DFT results

Calculations on ordered AlAs₀.₅Sb₀.₅ in P3m1, #156 with r²SCAN yield a ΔEf of -0.39 eV/atom.
Calculations on AlSb in F-43m with PBEsol yield a ΔEf of -0.11 eV/atom. In experiments on it, the formation enthalpy is -12.44 kcal/mol (sphalerite, 298 K, extrapolated from 800 K with constant ΔCp, solid-electrolyte emf).
Calculations on MnPtNi2 in Pmmm with SevenNet-l3i5 (machine-learned potential) (remark: not the ground state) yield a ΔEf of -0.09 eV/atom.
Calculations on Sr₂CdTeO₆ in C2/m, #12 with PBEsol yield a ΔEf of -2.05 eV/atom.
With LDA, we obtain for Pt₄C in Pm-3m, #221 (remark: doubtful: it includes the strain energy of another functional's geometry) a ΔEf of 0.53 eV/atom.
Calculations on CoCrGe₂ in P2₁, #4 with PBEsol (remark: doubtful: it includes the strain energy of another functional's geometry) yield a ΔEf of -0.12 eV/atom.
With PBEsol, we obtain for Bi₂YLuO₆ in P3m1, #156 a ΔEf of -2.44 eV/atom.
With PBE, we obtain for In2GaAlO6 in Cm (remark: doubtful: it includes the strain energy of another functional's geometry) a ΔEf of -1.84 eV/atom.
With rev-vdW-DF2, we obtain for ScB7N8 in Amm2 a ΔEf of -1.04 eV/atom.
Calculations on Cu2GeSe3 in Cc with SevenNet-l3i5 (machine-learned potential) yield a ΔEf of -0.25 eV/atom. When it is measured, the formation enthalpy is -170 kJ/mol (at 298 K, by electromotive force measurements).
With optB88-vdW, we obtain for Ni₃HgC in Pm-3m, #221 (remark: doubtful: it includes the strain energy of another functional's geometry) a ΔEf of 0.01 eV/atom.
Calculations on Li₆MnO₄ in P4₂/nmc, #137 with PBE+U yield a ΔEf of -2.08 eV/atom.
With PET-OMat-S (machine-learned potential), we obtain for GeSn₂C₂ in R3m, #160 (remark: doubtful: it includes the strain energy of another functional's geometry) a ΔEf of 0.69 eV/atom.
With PBE, we obtain for Ag3Bi2PSe6 in P-3m1 a ΔEf of -0.13 eV/atom.
Calculations on MoNbTe₄ in P-6m2, #187 with rev-vdW-DF2 yield a ΔEf of -0.34 eV/atom.
With PBEsol, we obtain for Hf₅Nb in Pmm2, #25 a ΔEf of 0.06 eV/atom.